Computed values

PET-OMat-S (machine-learned potential) predicts that Hf4Cr3C2N5 (space group R3m) has a bulk modulus K of 212 GPa.
r²SCAN predicts that a Ti dopant on a Hf site in tetragonal MgHfBi (space group I4/mmm) (1-in-10 replacement) has a cell length a of 4.378 Å, a c lattice constant of 15.02 Å, a mean distance between the dopant and its 12 nearest neighbours of 3.100 Å and a relative variation of the volume per atom of -0.760 %.
optB88-vdW gives monoclinic In5P3As2(100) (space group C2) (14.1 Å thick film) an ionisation energy of 4.51 eV.
r²SCAN predicts that cubic La2NiGa6(111) (space group Fm-3m) (10.2 Å thick film) has an electron work function of 3.80 eV.
PBEsol gives monoclinic ZrMo3C2N2(010) (space group C2/m) (7.4 Å thick film) an electron work function of 3.71 eV.
HSE06 predicts that tetragonal Mg5AgIn4(110) (space group P4/mmm) (6.9 Å thick film) has an electron work function of 3.98 eV.
r²SCAN gives cubic MgFe2 (space group Fd-3m) an average DOS within approximately ±0.4 eV of the Fermi level of 0.769 states/eV per atom, a spin polarisation near the Fermi level of -53.84 % and a largest on-site spin moment of 2.746 μB.
r2SCAN+D3(BJ) predicts that a neutral Pt-on-Mg antisite in MgSc3Pt2 (space group Pmc21) (24-atom cell, from the pure elements) has a formation energy E_f of -0.57 eV.
HSE06 gives monoclinic SrTlO2Br(010) (space group P21/m) (8.7 Å thick film) a conduction band minimum below the vacuum level of 2.93 eV.
r²SCAN predicts that a Ni dopant on a Rh site in C15 LaRh2 (1-in-16 replacement) (remark: doubtful: the average over energy may be far from the value at the Fermi level itself, and can even change the other way) has an average DOS within approximately ±0.4 eV of the Fermi level of 0.578 states/eV per atom.
PBEsol gives the (100) surface of Ni3Sn (space group I4/mmm) (5.6 Å film) an electron work function of 4.68 eV.
LDA gives a Bi dopant on a Ge site (site 7 of 7) in monoclinic SnSi6Ge7 (space group Cm) (1-in-21 replacement) (remark: doubtful: it includes the strain energy of another functional's geometry) a substitution energy E_sub of 1.41 eV.
PBEsol gives neutral Ca on the Bi site in tetragonal CaPt7Bi2P2 (space group I4/mmm) (24-atom host supercell) an average DOS within approximately ±0.4 eV of the Fermi level of 0.355 states/eV per atom.
PBEsol+DMFT predicts that an Ag dopant on a Ni site (site 1 of 4) in tetragonal Fe6PtPdNi4 (space group P4mm) (25% Ag doping) has a largest long-lived d-shell local moment in the paramagnetic state of 2.592 μB and a largest instantaneous d-shell moment m_inst of 2.783 μB.
PBEsol gives Sr5Ca (space group P-62m) a mass density of 2.635 g/cm³, an average distance from each atom to its closest neighbor of 4.100 Å, a cell length a of 7.152 Å, a c lattice constant of 6.804 Å and a mean interatomic distance between strontium and its 12 nearest neighbouring atoms of 4.144 Å.
PBEsol predicts that tetragonal V3Mo4(100) (space group I4/mmm) (4.6 Å thick film) has an electron work function of 4.06 eV.
r²SCAN predicts that the (010) surface of Cd2ZnS2Te (space group Cm) (4.1 Å film) has a conduction band minimum below the vacuum level of 3.36 eV.
r²SCAN predicts that a Mo dopant on a La site in orthorhombic La2Cu2O5 (space group Pbam) (1-in-8 replacement) has a relative variation of the volume per atom of 5.903 %.
GAM gives monoclinic K2Li2ThS4(010) (space group C2/m) (4.1 Å thick film) (remark: doubtful: it includes the strain energy of another functional's geometry) a surface energy per unit area of 0.38 J m-2.
HSE06 predicts that neutral Ga on the Ni site in orthorhombic AgNi2GaF8 (space group Cmmm) (24-atom host supercell) has a computed HOMO-LUMO gap of 0.129 eV, a net spin magnetic moment per cell of 5 μB and a largest on-site spin moment of 1.807 μB.
SevenNet-0 (machine-learned potential) gives Sr2LaMg3Pd6Hg3 (space group F222) a transverse wave speed c_T in a polycrystalline solid of 1.472 km s⁻¹ and an elastic Debye temperature θ_D of 175.3 K.
PBEsol gives tetragonal Zr2AsN (space group P4/mmm) a mean atomic volume of 16.1 Å3/atom.
r2SCAN+SOC gives rhombohedral TiTaNb2C3(11-20) (space group R3m) (7.8 Å thick film) an electron work function of 3.58 eV.
BEEF-vdW predicts that a Ni dopant on a Cu site in monoclinic CoCu2Al4 (space group C2/m) (1-in-10 replacement) has an average DOS within approximately ±0.4 eV of the Fermi level of 0.545 states/eV per atom.
PBEsol gives tetragonal Sc4AsTe3 (space group I4/mmm) a C33 of 144.0 GPa, a C44 of 22.52 GPa, a ν_VRH of 0.281, a longitudinal sound speed in the polycrystalline material of 4.651 km s⁻¹, a transverse wave speed c_T in a polycrystalline solid of 2.568 km s⁻¹ and an elastic Debye temperature θ_D of 297.8 K.
r2SCAN+D3(BJ) predicts that a neutral Cd vacancy defect (site 1 of 2) in triclinic CdSnSe2 (space group P-1) (24-atom cell, μ_i = μ_i(pure element)) has a formation energy E_f of 1.05 eV.
r2SCAN+rVV10 predicts that a neutral Nb vacancy (next to 3 Al, 3 Co, 9 Fe and 1 Nb) in Nb3Fe7CoAl (space group P3m1) (36-atom cell) (remark: not the ground state) has an average DOS within approximately ±0.4 eV of the Fermi level of 0.820 states/eV per atom, a spin polarisation near the Fermi level of 8.50 %, a net spin magnetic moment per cell of 48.93 μB and a largest on-site spin moment of 2.680 μB.
r2SCAN+SOC gives a Bi dopant on a Si site in hexagonal WTi2C2Si (space group P63/mmc) (1-in-8 replacement) an average DOS within approximately ±0.4 eV of the Fermi level of 0.451 states/eV per atom.
r²SCAN gives neutral Bi on the Cu site (3-fold site) in rhombohedral Cu4BiP10 (space group R3m) (30-atom host supercell) an avg. 1NN radial relaxation around the defect (+ outward, − inward) of 0.145 Å and a greatest distance moved by any host atom of 0.710 Å.
Experiment gives NaNiO2 (monoclinic Jahn-Teller distorted layered structure, C2/m) an ordered moment of 1 μB (powder, for Ni, neutron diffraction). r2SCAN+rVV10 predicts that monoclinic NaNiO2 (sodium nickel oxide) (space group P21/c) has a largest on-site spin moment of 0.866 μB.
SevenNet-0 (machine-learned potential) predicts that Ba2Ca2Au4BiSb3 (space group Cm) has an E_f of -0.86 eV atom⁻¹.
PBEsol gives an In dopant on a Pt site in cooperite (platinum(II) sulfide) (1-in-16 replacement) a substitution energy E_sub of 0.18 eV.